formula	space group	system	experiment	functional	mean atomic volume [A^3/atom]
Ge7C	P3m1	-	-	GFN1-xTB (tight binding)	21.5
Hf₂Ni	#225	-	Hf2Ni (I4/mcm): volume = 17.95 Å³/atom (diffraction)	MACE-MPA-0 (machine-learned potential)	19.9
HfMoN2	P-6m2	+2% biaxial strain in the (0001) plane	-	PBE	11.1
B1 cesium chloride	-	-	volume = 43.24 Å³/atom (diffraction)	PBE+D3	44.7
NbZr₂Hf₂C₃N₂	#44	-3% (100) biaxial strain	-	PBEsol	11.3
Ni₃Co₂Fe	#10	+0.5% (001) biaxial strain	-	LDA	10.2
Ta2W2Mo3	C2/m	-0.8% biaxial strain in the (001) plane	-	PBEsol	15.9
La2ScFeO6	R-3	-	-	MACE-MPA-0 (machine-learned potential)	13.0